caesium silver bismuth chloride double perovskite
functional: CHGNet 0.3.0 (machine-learned potential)
volume: 32.8 Å³ per atom
experimental value: volume = 31.43 Å³/atom (293 K, diffraction)

NbMoS4, sheet, in-plane uniaxial ε = +1.5%, ⊥ shortest lattice translation, other dimensions kept constant
functional: PW91
calculated band gap: 0.00 eV